DFT results

crystal	space group	system	functional	long-wavelength refractive index (HSE06-IPA)	static-limit birefringence Δn(0) at the HSE06 independent-particle level	experiment
O2 Te1	P41212, tetragonal	wavelength: 193	HSE06 with independent particles, at long wavelengths	1.93	0.136	refractive index 2.348 (for light of 1,060 nm polarised along c); O2 Te1 (tellurite, Pbca): size of the birefringence 0.35 (single crystal, at 671 nm)
Mg3N2	Ia-3	wavelength: 589	HSE06 with independent particles, at long wavelengths	2.10	0.000	Mg3N2 (Ia-3): refractive index 2.3 (film, at 886 nm, spectroscopic ellipsometry)
Co1 Os2 P6	P-1, triclinic	wavelength: 248	HSE06 with independent particles, at long wavelengths	3.80	0.108	-
As2 Ba2 Ca1 F4 Zn2	I4/mmm, tetragonal	wavelength: 193	HSE06 with independent particles, at long wavelengths	2.41	0.163	-
Ge2 Si1	P43212, tetragonal	wavelength: 589	HSE06 with independent particles, at long wavelengths	4.34	0.272	-
double perovskite Sr2AlTaO6	Fm-3m, cubic	wavelength: 589	HSE06 with independent particles, at long wavelengths	1.95	0.000	-
Li3LuAt6	C2/m	wavelength: 193	HSE06 with independent particles, at long wavelengths	2.19	0.019	-
MgMo2S4	P-1	wavelength: 193	HSE06 with independent particles, at long wavelengths	3.31	0.794	-
Ca1 Na1 O6 Ta1 Ti1	P21, monoclinic	wavelength: 365	HSE06 with independent particles, at long wavelengths	2.07	0.023	-
Ca1 Fe1 La1 O4	Cmc21, orthorhombic	wavelength: 193	HSE06 with independent particles, at long wavelengths	2.04	0.023	-
Ba1 Li2 O8 W2	C2/c, monoclinic	wavelength: 589	HSE06 with independent particles, at long wavelengths	1.74	0.044	-